| crystal | symmetry | case | method | remark | result | experiment |
|---|---|---|---|---|---|---|
| Ga₄GeSb₂Se | I4̄2m, #121 | - | r2SCAN | - | m_h* (harmonic average over directions) 0.070 m_e; polycrystalline shear modulus in the Voigt-Reuss-Hill approximation 34.39 GPa; isotropic Young's modulus in the Voigt–Reuss–Hill (VRH) scheme 85.42 GPa; elastic stiffness coefficient c11 87.18 GPa; elastic stiffness coefficient c12 39.92 GPa | - |
| AgGaSe₂ (silver gallium selenide) | Cm, #8 | - | HSE06 | doubtful: it includes the strain energy of another functional's geometry | energy relative to the ordered I4̄2d structure 153.9 meV per atom | - |
| LuNb₂ScSi₂ | Pmma, #51 | - | r2SCAN+SOC | doubtful: it includes the strain energy of another functional's geometry | energy relative to the ordered P4mm structure 1.268 meV per atom | - |
| ScGeNO2 | I212121 | - | PBEsol | - | formation energy from the elements -1.9 eV per atom | - |
| NiS₄V₂ | C2/m, #12 | - | AM05 | - | cell volume per atom 14 Å³/atom | - |
| InLa₃Te₆ | R3m, #160 | - | rev-vdW-DF2 | - | m_e* 0.41 m_e | - |
| Mg₃BN₃ (magnesium boron nitride) | P4/mmm, #123 | uniaxial strain ε = +1.5% along [001] | vdW-DF2 | - | cell volume per atom 12 Å³/atom | unstrained Mg3BN3 (P63/mmc): volume = 12.46 Å³/atom (diffraction) |
| AuBiCo₆In₄ | P3m1, #156 | - | vdW-DF2 | doubtful: it includes the strain energy of another functional's geometry | formation energy from the elements 0.3 eV per atom | - |
| Cu₃Zr₄ | I4/mmm, #139 | lattice parameters set to Ti₄Cu₃ values | r2SCAN | - | DOS within ~0.2 eV of E_F 0.503 states/eV per atom | - |
| Al₅Cu₄Mn | P4/mmm, #123 | - | PBEsol | - | spin polarisation in the vicinity of the Fermi level -38.61 %; maximum local spin moment 1.084 μB | - |
| CdO₂S₁₂Si₄Sr₄Zn | P4̄, #81 | - | r2SCAN | doubtful | m_h* (harmonic average over directions) 1.323 m_e | - |
| Sr₄Zn | I4/mmm, #139 | - | PET-OMAD-S (machine-learned potential) | - | lowest q = 0 optical phonon frequency ν_opt (minus sign if imaginary) 42.47 cm-1 | - |
| CoCu₅ | P2/m, #10 | lattice parameters set to AlCu₅ values | r2SCAN | - | bulk modulus K 132 GPa | - |
| ordered Hg₀.₂₅Zn₀.₇₅S | Amm2, #38 | Ima2 ordering | HSE06 | - | theoretical energy gap 2.1 eV | - |
| MgSe₂Te₃Zn₄ | R3m, #160 | uniaxial strain ε = -1% along [112̄0] | r2SCAN | - | m_h* (harmonic average over directions) 0.303 m_e; strain energy per atom 0.589 meV per atom; uniaxial stress (tension positive) -0.661 GPa | - |
| HfO₆Pd₂ | P3̄1m, #162 | - | r2SCAN | - | elastic stiffness coefficient c33 249.8 GPa; elastic stiffness coefficient c44 145.3 GPa; Poisson's ratio (Voigt–Reuss–Hill average) 0.307; longitudinal wave speed c_L in a polycrystal 6.689 km s⁻¹; transverse elastic wave velocity in the polycrystal 3.532 km s⁻¹; Debye temperature from elastic constants 526.5 K | - |
| La4Al2O | I4/mmm | on the lattice of La4In2O | r2SCAN | - | DOS within ~0.2 eV of E_F 0.627 states/eV per atom; polycrystalline shear modulus in the Voigt-Reuss-Hill approximation 25.37 GPa; isotropic Young's modulus in the Voigt–Reuss–Hill (VRH) scheme 64.46 GPa; elastic stiffness coefficient c11 99.87 GPa; elastic stiffness coefficient c12 31.67 GPa; elastic stiffness coefficient c13 27.20 GPa | - |
| CGe₈Si₇ | R3m, #160 | - | PBEsol | - | cell volume per atom 20 Å³/atom | - |
| NaC (sodium carbide) | I4₁/acd, #142 | - | PBEsol | - | cell volume per atom 18 Å³/atom | volume = 18.29 Å³/atom (diffraction) |
| Rb4Te3Se | Pm | on the lattice of Cs4Te3Se | r2SCAN | - | threshold energy for strong absorption (10 per micrometer) 1.812 eV; power reflection coefficient at 589 nm 18.97 %; refractive index at a wavelength of 589 nm 2.120; extinction coefficient at 589 nm 0.855; refractive index at a wavelength of 193 nm 1.376; extinction coefficient at 193 nm 1.373 | - |
| C₅HfSi₃W | P3m1, #156 | - | HSE06 | - | theoretical energy gap 0.0 eV | - |
| LaMnGe | P4/nmm | -2% uniaxial strain along [001] | r2SCAN | doubtful: it relaxed to a cell whose proportions differ from the given one's by over 8% | DOS within ~0.2 eV of E_F 0.454 states/eV per atom; spin polarisation in the vicinity of the Fermi level -49.83 %; maximum local spin moment 4.007 μB; m_L (most magnetic element) 0.006 μB; strain energy per atom 1.584 meV per atom; uniaxial stress (tension positive) -1.184 GPa | unstrained LaMnGe (P4/nmm): ordered moment = 3.58 μB (for Mn, 2 K, neutron powder diffraction) |
| calcium ferrite-type CaAl₂O₄ | Pnma, #62 | P = 8 GPa | CHGNet 0.3.0 (machine-learned potential) | - | cell volume per atom 9 Å³/atom | CaAl2O4 (P21/c) at ambient pressure: volume = 12.73 Å³/atom (diffraction) |
| MnO₈Sn₂Ta | Cmm2, #35 | - | HSE12 | - | maximum local spin moment 3.580 μB | - |